When C$_{3}$Nb$_{3}$TaV$_{2}$ [Cm, No. 8] is calculated with MACE-MPA-0 (machine-learned potential), the Voigt–Reuss–Hill shear modulus is 83.53 GPa and the aggregate Young's modulus Y (VRH) is 224.5 GPa.
When Al$_{2}$GaP$_{3}$ [Cc, No. 9] is calculated with r2SCAN meta-GGA (remark: doubtful: it includes the strain energy of another functional's geometry), the formation enthalpy is -0.67 eV atom⁻¹.
We ran HSE06 hybrid DFT on HfO$_{8}$Sn$_{3}$ [Cmmm, No. 65] (on the lattice of HfTi3O8) and found that its computed E$_{g}$ (direct) is 5.171 eV.
When Ge$_{2}$SeSnTe$_{2}$ [P$\bar{3}$m1, No. 164] is calculated with r2SCAN meta-GGA, the volume per atom is 26.8 Å^3/atom.
As measured, Al2GaN3 (alloy, P63mc) has a band gap of 4.87 eV (film, optical transmittance and reflectance). We ran HSE06@PBE on Al$_{2}$GaN$_{3}$ [P$\bar{3}$m1, No. 164] (+2.4% biaxial strain in the (10-10) plane) and found that its computed VBM–CBM gap is 3.54 eV.
We ran DFT (PBE) on Ag$_{4}$O$_{4}$PbSr [C2, No. 5] (remark: without LO-TO splitting) and found that its highest phonon wavenumber at q = 0 (without LO–TO splitting) is 471 cm⁻¹.
When β-BMo [Cmcm, No. 63] is calculated with DFT-LDA, the DOS near E$_{F}$ (about ±0.2 eV) is 0.440 states/eV per atom and the Fermi velocity averaged over the Fermi surface is 5.862 10⁵ m/s.
We ran rVV10 on ordered CaSe$_{0.25}$Te$_{0.75}$ [P$\bar{4}$m2, No. 115] (remark: doubtful: it includes the strain energy of another functional's geometry) and found that its formation enthalpy is -1.49 eV atom⁻¹.
When HfN$_{5}$Nb$_{2}$Ti$_{2}$ [R3m, No. 160] (+1% uniaxial strain along [0001]) is calculated with MACE-MPA-0 (machine-learned potential), the elastic strain energy is 0.684 meV per atom and the applied uniaxial stress (σ > 0 for tension) is 2.097 GPa.
We ran HSE06 hybrid DFT on BGaP$_{2}$ [P$\bar{6}$m2, No. 187] and found that its computed E$_{g}$ (direct) is 1.271 eV.
When ordered Mg$_{0.75}$Zn$_{0.25}$O [Cmmm, No. 65] is calculated with DFT (PBEsol), the volume per atom is 9.4 Å^3/atom.
We ran DFT (PBE) on LiMg$_{2}$ [P6$_{3}$/mmc, No. 194] (-2% uniaxial strain along [0001]) and found that its a is 3.160 Å, its lattice constant c is 14.82 Å, its crystallographic density D$_{x}$ is 1.440 g/cm^3, its average nearest-neighbour interatomic distance is 3.022 Å, its minimum first-shell distance around Li is 3.022 Å and its distance from Li to its farthest first-shell neighbor is 3.160 Å.